DFT (r2SCAN) predicts that Zr2Ni2P3 (C2/m) has a volume per atom of 15.1 Å³/atom. hybrid DFT (HSE06) gives cadmium tetraphosphide (P2_1/c, #14) a theoretical electronic band gap of 1.03 eV. Measurements on it find a band gap of 0.91 eV. the bands' velocities (r²SCAN, with PBEsol's spin-orbit correction) predicts that Hg2 Mg1 (I4/mmm, #139) has a ħω_p (r2SCAN, incl. any SOC correction) of 6.44 eV. DFT (r2SCAN) gives a (11-2) slab of Hf1 O5 Te1 (C2/c, #15) an ionization potential of 7.23 eV. DFT (r2SCAN) predicts that Cu2HgSiSe3S (Cm) has an e-ph coupling parameter for 0.1 doped holes per atom using the r²SCAN functional of 0.40, a r2SCAN ωln for hole doping of 0.1 per atom of 10.9 meV, a r2SCAN-based critical temperature for superconductivity in anisotropic theory under p-type doping of 0.1 holes per atom of 0.5 K and a SC transition temperature (r2SCAN, hole-doped, 0.1 h⁺/atom) of 0.4 K. rev-vdW-DF2 gives anti-PbCl2-type rubidium sulphide a calculated density of 3.27 g/cm^3 and an E_hull (compound itself excluded from the hull) of -369 meV atom⁻¹. Experimentally, Rb2S (cubic, Fm-3m) has a density of 2.91 g/cm³ (298 K). DFT (r2SCAN) gives Sc3PtSi3 (Pnma) a calculated density of 5.72 g/cm^3, an E_hull (compound itself excluded from the hull) of -9 meV atom⁻¹, a cohesive energy (E_coh) of 5.59 eV atom⁻¹ and a DOS(EF) of 0.54 per eV per atom. strained cells' levels (r²SCAN, without spin-orbit coupling) gives Ge3 Li1 Sb1 Te5 (R3m, #160) a hole deformation potential Ξh of 4.0 eV. r²SCAN+rVV10 predicts that Ag5 Hg2 Mg1 (Pbam, #55) has a shear modulus of elasticity of 24 GPa and a modulus of elasticity of 65 GPa. Boltzmann equation in r²SCAN gives Ga2 O7 Si2 (P2_1/c, #14) a Wigner coherence term as a fraction of the total lattice thermal conductivity at 300 K (r2SCAN, Boltzmann transport) of 4.00 %, a ratio of largest to smallest principal lattice thermal conductivity at 300 K from the phonon Boltzmann equation at the r²SCAN level of 1.33, a κ_lat along the lowest-conductivity axis (T = 300 K, BTE, r²SCAN) of 8.67 W m-1 K-1, a mean relative phonon linewidth at 300 K (BTE, r2SCAN) of 1.50 % and a directionally averaged lattice contribution to the thermal conductivity at 300 K (DFT, r2SCAN) of 10.2 W m-1 K-1. Boltzmann equation in r²SCAN+rVV10, with Zn's mass set to 24.3 predicts that Zn2Ge2AsP3 (C2) (temperature: 300, grain: 50, mass of: Zn, mass: 24.3) has a κl,avg (300 K, BTE, r2SCAN, mass of one element modified) of 31.49 W m-1 K-1, a phonon thermal conductivity κph in the highest-κ direction at 300 K, from the Boltzmann equation with r2SCAN and a modified mass for one element of 32.70 W m-1 K-1, a smallest principal component of the lattice thermal conductivity tensor at 300 K from the Boltzmann transport equation with r²SCAN and a modified mass for one element of 29.94 W m-1 K-1, a r2SCAN-BTE phonon thermal conductivity anisotropy factor (highest/lowest direction) at 300 K after changing the atomic mass of one element of 1.09, an orientationally averaged lattice thermal conductivity κl at 300 K with monoisotopic elements and mass substitution on one species (Peierls–Boltzmann equation, r2SCAN) of 33.06 W m-1 K-1 and an average phonon linewidth-to-frequency ratio at 300 K from the r2SCAN Boltzmann transport equation with the mass of one element modified of 0.68 %. DFT (r2SCAN) predicts that CsCl-type AuCd has a shear modulus of elasticity of 15 GPa and a modulus of elasticity of 42 GPa. DFT (r2SCAN) predicts that Nb1 Pd7 (Cmmm, #65) has a volume per atom of 15.1 Å³/atom. r²SCAN+U gives Mg7NiO8 (P4/mmm) a bulk modulus B0 of 171 GPa. r²SCAN+rVV10 gives Bi1 O2 Y2 (I4/mmm, #139) an absolute reflectance anisotropy between polarizations at 633 nm of 64 points, an imaginary part of the interband dielectric function averaged over 800–2500 nm of 1.4, a volume-normalized absorption cross-section of a small spherical particle in water, averaged over λ = 700–1350 nm of 2.74 μm² per μm³ and a volume-normalized absorption cross-section of a small spherical particle in water, averaged over λ = 400–700 nm of 27.5 μm² per μm³. DFT (r2SCAN) predicts that Co1 Ga1 Mn1 (I4mm, #107) has a calculated density of 7.93 g/cm^3, an E_hull (compound itself excluded from the hull) of -6 meV atom⁻¹, a cohesive energy (E_coh) of 3.84 eV atom⁻¹ and a DOS(EF) of 0.17 per eV per atom. r²SCANh predicts that Ag1 Cu2 S4 Ta1 (P-42m, #111) has a volume per atom of 23.1 Å³/atom. r²SCAN with independent particles and HSE06's gap, at long wavelengths predicts that In3GaN4 (Cm) has a long-wavelength birefringence in the independent-particle approximation of 0.030 and a long-wavelength refractive index (IPA) of 2.58. DFT (r2SCAN) gives NaNbN2 (R-3m) a volume per atom of 11.9 Å³/atom. hybrid DFT (HSE06) gives Cs1 Er1 Te3 Zn1 (Cmcm, #63) (remark: 4f levels left out) a theoretical smallest direct band-gap energy Eg,dir of 2.14 eV. In experiments on it, the band gap is 2.12 eV (orthorhombic, approximate). an index that was given by hand gives Cs1 Hg1 Tl1 (C2/m, #12) (gap: HSE06) (remark: with an index that was given by hand) a mask ΔBF between two pitches of 22.3 nm, a thickness giving an optical density (OD) of 3 at a wavelength of 193 nm of 112 nm, an image contrast of the mask's dense lines of 97.0 %, a film n at 193 nm of 0.56 and an imaginary part of the film's refractive index at 193 nm of 1.03. Boltzmann equation in PET-MAD, on a structure that the potential relaxed and DFT didn't gives calcium selenide (F-43m, #216) (temperature: 300) an off-diagonal share of the lattice thermal conductivity at 300 K in an MLIP-based BTE calculation of 1.04 %, a τ_4ph⁻¹/τ_tot⁻¹ for heat-carrying phonons at T = 300 K (machine-learned potential, Boltzmann equation) of 14.3 %, a MFP below which phonons contribute 50% of κ_lat at 300 K (ML potential, BTE) of 34.7 nm, a BTE-calculated a-axis lattice thermal conductivity κL at T = 300 K using a machine learning potential (MLP) of 8.80 W m-1 K-1, a κL along b at 300 K (BTE, MLIP) of 8.80 W m-1 K-1 and a κph ∥ c (300 K, BTE, ML potential) of 8.80 W m-1 K-1. DFT (r2SCAN) predicts that ScPt2In2 (Pmmn) has a volume per atom of 20.2 Å³/atom. DFT (r2SCAN) gives a (210) slab of S3 Sr2 Zn1 (Pnma, #62) an ionization potential of 4.72 eV.